When NaBrF2 in R-3m (at 15 GPa) is calculated with PET-MAD-S 1.6 (machine-learned potential), the mean atomic volume is 13.8 Å3/atom.
When NiTa7 in I4/mmm (at 1.5 GPa) is calculated with PET-MAD-S 1.6 (machine-learned potential), the mean atomic volume is 16.9 Å3/atom.
In the lab, ZnO (P63mc) shows a shear modulus of 45.5 GPa (298 K, isotropic average from single-crystal elastic constants) and a Young's modulus of 123 GPa (298 K, isotropic average from single-crystal elastic constants). When rock-salt ZnO in Fm-3m is calculated with LDA+U, the Voigt–Reuss–Hill shear modulus is 92.67 GPa, the VRH Young's modulus is 243.2 GPa, the elastic tensor component C11 is 300.9 GPa, the elastic tensor component C12 is 173.6 GPa and the elastic tensor component C44 is 119.2 GPa.
We ran DFT-r2SCAN on TaGe in P2_13 and found that its near-Fermi-level density of states (DOS, window half-width ≈ 0.2 eV) is 0.284 states/eV per atom.
We ran DFT-r2SCAN on AuCuO in P21/m and found that its mean radius of the first coordination shell around the gold site is 2.746 Å.
We ran HSE06+D3 on C2H6N4Se2 in P21/c (at 4.5 GPa) and found that its mean atomic volume is 9.6 Å3/atom.
We ran DFT-PBEsol on Fe6VTi5 in Immm and found that its enthalpy of formation is -0.42 eV/atom.
We ran DFT (LDA) on CSe2 in P6_3/mmc and found that its mean atomic volume is 15.1 Å3/atom.
When NbTiTe in P4/nmm (in the TiNbSe lattice) is calculated with HSE06+D3(BJ), the near-Fermi-level density of states (DOS, window half-width ≈ 0.2 eV) is 0.546 states/eV per atom.
When Sr3C in Cmme is calculated with DFT-PBEsol, the mean atomic volume is 34.5 Å3/atom.
We ran DFT-r2SCAN on CO2 in P4_2/mnm and found that its calculated minimum direct band gap is 7.692 eV.
When TaAuF6 in P4_2/mcm is calculated with DFT-PBEsol (remark: doubtful), the direction-averaged hole mass mh (harmonic mean) is 2.188 m₀.
When Zn2Pt3Fe in P4/mmm is calculated with SOGGA, the near-Fermi-level density of states (DOS, window half-width ≈ 0.2 eV) is 0.673 states/eV per atom, the degree of spin polarisation around EF is -53.62 % and the maximum atom-resolved spin moment is 3.085 μB.
When Zn3Pt2La in P6/mmm is calculated with PET-OMat-S (machine-learned potential), the Voigt–Reuss–Hill shear modulus is 41.40 GPa, the VRH Young's modulus is 109.7 GPa, the elastic tensor component C11 is 150.7 GPa, the elastic tensor component C12 is 65.25 GPa, the elastic tensor component C13 is 80.40 GPa and the elastic tensor component C33 is 194.3 GPa.
When LiTlThSe3 in Cmcm is calculated with DFT-PBEsol, the conduction-band effective mass is 0.59 m₀.
We ran DFT-PBEsol on SiS2 in C2/c and found that its direction-averaged hole mass mh (harmonic mean) is 2.424 m₀.
We ran rSCAN on Al5Cu4Mn in P4/mmm (remark: doubtful) and found that its degree of spin polarisation around EF is -13.35 %.
As measured, C5FeO5 (C2/c) has a volume of 16.01 Å³/atom (diffraction). When C5FeO5 in C2/c is calculated with DFT (LDA), the mean atomic volume is 13.8 Å3/atom.
We ran DFT-HSE06 on KLaSe2 in R-3m and found that its calculated bandgap is 3.04 eV.
When AlIn3ScN5 in Imm2 is calculated with DFT-HSE06, the calculated bandgap is 1.54 eV.
When Al4Se4TeS in Pmm2 (-3% biaxial strain in the (100) plane) is calculated with GW (G0W0 from r2SCAN), the calculated bandgap is 3.64 eV.
We ran optB86b-vdW+SOC on PuIn2 in Fd-3m and found that its total magnetic moment per atom is 1.80 μB per atom.
We ran DFT-r2SCAN on MnBPb in P21/m and found that its ρ_calc is 8.428 g/cc, its mean nearest-neighbour (NN) spacing is 2.305 Å, its lattice constant a is 5.684 Å, its b-axis lattice constant is 3.065 Å, its c-axis lattice parameter is 6.282 Å and its cell angle beta (conventional cell) is 100.6 °.
When NbTa2Fe3 in P4/mmm is calculated with mBEEF, the total magnetic moment per atom is 0.52 μB per atom.
Measurements on As (R-3m) find a volume of 21.52 Å³/atom (299 K, diffraction). When As in P4_2/mnm is calculated with rev-vdW-DF2 (remark: doubtful), the mean atomic volume is 20.8 Å3/atom.
When Ce2O3 in P-3m1 (-1.5% biaxial strain in the (11-20) plane) is calculated with DFT-PBEsol, the degree of spin polarisation around EF is 92.92 %, the maximum atom-resolved spin moment is 0.887 μB, the strain-induced change in total energy is 4.307 meV atom⁻¹ and the average in-plane stress (tensile positive) is -2.860 GPa.
We ran r2SCAN+D3(BJ) on C2I4O2Pt2 in C2/c (-1.5% biaxial strain in the (001) plane) and found that its mean atomic volume is 28.5 Å3/atom.
When AlGa3N3P in R3m (under biaxial strain of -1.5% in the (0001) plane) is calculated with GW (G0W0 from HSE06), the calculated bandgap is 1.22 eV.
When Cu2NaKTeSe in P-3m1 ([11-20]–[1-100] shear strain: +3.6%) is calculated with DFT-r2SCAN, the mean nearest-neighbour (NN) spacing is 2.735 Å, the minimum first-shell distance around Te is 2.472 Å and the longest Te bond length in the first coordination shell is 2.484 Å.
We ran PET-OMat-S (machine-learned potential) on LuHBrI in P-3m1 (P-3m1 ordering, 25% unlike pairs) (remark: doubtful: it includes the strain energy of another functional's geometry) and found that its total energy minus that of the P-3m1 configuration in which 10% of pairs are unlike is 0.460 meV atom⁻¹.
We ran DFT-PBEsol on Sc4Sb2PTe in P4/mmm and found that its enthalpy of formation is -1.12 eV/atom.
When Sc2GeTe in I-42d is calculated with PET-OMat-S (machine-learned potential), the minimum optical phonon frequency ω_min at the Γ point (imaginary modes negative) is 33.83 cm-1.